First-principles data

Crystal & Space group & Functional & Remark & Result & experiment \\
\hline
rhombohedral Na₂SiSeO₆ & R3, rhombohedral & PBEsol & without LO-TO splitting & highest-frequency Γ mode without LO–TO splitting 752 cm-1 & - \\
orthorhombic K₂GeAs₂ & Ibam, orthorhombic & r2SCAN & - & cell volume per atom 30.9 Å³/atom & volume = 30.58 Å³/atom (diffraction) \\
rhombohedral BiNaSeTe & R3m, rhombohedral & rSCAN & doubtful: it includes the strain energy of another functional's geometry & E_f -0.73 eV per atom & - \\
orthorhombic MgP₂ & Pna2₁, orthorhombic & DD-RSH-CAM & - & calculated smallest direct gap 2.533 eV & - \\